DFT results

At the PBE level, a (100)-oriented orthorhombic B2CoFe surface (No. 31) (7.5-Å-thick slab) shows a surface energy of 2.99 J/m².

According to HSE06, the (11-20) surface of hexagonal-diamond Ge (P63/mmc) (8.1 Å film, hydrogen-capped) has a calculated smallest direct gap of 2.260 eV.

According to r2SCAN, a sheet of W2SeTe3 (Pm) (2 layers) (remark: doubtful) has a density of states within about 0.2 eV of the Fermi level of 0.131 states/eV per atom.

According to HSE06@PBE, rhombohedral CdMgO6Sn2 (No. 146) has a calculated band gap of 3.38 eV.

At the PBEsol level, a (110)-oriented cubic PtSbY surface (No. 216) (4.6-Å-thick slab) shows an ionization energy of 3.51 eV.

According to LAK, a (100)-oriented orthorhombic B2Fe surface (No. 62) (7.2-Å-thick slab) (remark: doubtful: it includes the strain energy of another functional's geometry) has a surface energy of 2.57 J/m².

At the PBEsol level, the (010) surface of YTaO4 (P2/c) (5.4 Å film) shows a calculated smallest direct gap of 4.728 eV. Experimentally, bulk YTaO4 (C2/c) has an optical gap of 5.0 eV (single crystal, absorption edge from Tauc plots of polarized transmittance).

At the PBEsol0 level, trigonal AlAs2In2P (No. 156) shows a calculated widest gap near the Fermi level of 1.702 eV and a calculated gap between filled and empty levels of 1.702 eV.

According to HSE06@PBE, a (100)-oriented tetragonal AsIn3P2 surface (No. 119) (6.3-Å-thick slab) has an ionization energy of 5.42 eV.

According to r2SCAN, titanium on the gallium site (TiGa) in monoclinic As2GaK2Na (No. 15) (site fraction 1/4) has a lattice constant a of 9.395 Å, a lattice constant b of 14.93 Å, a lattice constant c of 6.545 Å, a mean distance from the doped site to its 4 nearest neighbours of 2.562 Å and a change in volume per atom of 0.568 %.

According to HSE06, a free-standing 2D crystal of orthorhombic C (No. 69) (1L) (remark: doubtful) has a work function of 4.31 eV. In the lab, C (graphene, P63/mmc) shows a work function of 4.6 eV (monolayer).

At the r2SCAN level, θ-NTa (No. 187) shows a volume of 10.8 Å³ per atom. In the lab, NTa (P-6m2) shows a volume of 10.78 Å³/atom (diffraction).

According to PBE, monoclinic AsClHf2O2 (No. 4) has a mean distance from Cl to its 3 nearest neighbours of 2.715 Å.

According to PET-OMAD-S (machine-learned potential), a (10-10)-oriented hexagonal NZr surface (No. 194) (8.3-Å-thick slab) has a surface energy of 1.72 J/m².

At the PET-OMat-S (machine-learned potential) level, orthorhombic FeMnNiPd (No. 40) shows a formation energy of -0.03 eV per atom.

At the PW91 level, FeCoNi (P3m1) shows a density of states within about 0.2 eV of the Fermi level of 1.179 states/eV per atom, a mean Fermi velocity of 2.508 10⁵ m/s, a spin polarisation near the Fermi level of -74.16 % and a largest spin moment on one atom of 2.589 μB.

According to PBE, a (110) surface slab of AuPt (thickness ~8 Å, Ti replacing the outermost Au atoms) has a density of states within about 0.2 eV of the Fermi level of 0.857 states/eV per atom.

According to LDA, a neutral Se-on-Sn antisite (next to 3 S and 3 Se) in HfSn2S4Se2 (P3m1) (36-atom cell) has a calculated widest gap near the Fermi level of 0.478 eV and a calculated gap between filled and empty levels of 0.478 eV.

At the PBEsol level, a neutral magnesium self-interstitial (Mg_i) in tetragonal As2Mg3O2Pb2 (No. 139) (supercell size: 36 atoms) shows a largest shift of a host atom of 1.218 Å.

At the MACE-MPA-0 (machine-learned potential) level, cubic Ge3Se4Sn (No. 221) shows a highest zone-centre vibration of the computed cell of 124.8 cm⁻¹.

According to r2SCAN, a free-standing 2D crystal of GeSSe3Sn (remark: doubtful) has an ionization energy of 6.07 eV.

At the PBE+D3(BJ) level, cubic CGeSn14 (No. 216) shows a bulk modulus of 41 GPa.

According to HSE06, a free-standing 2D crystal of O1-NiO2 (No. 164) (1L) has an electron affinity of 6.83 eV.

According to PBE, trigonal AlAs6Ga5 (No. 157) has a calculated band gap of 0.40 eV.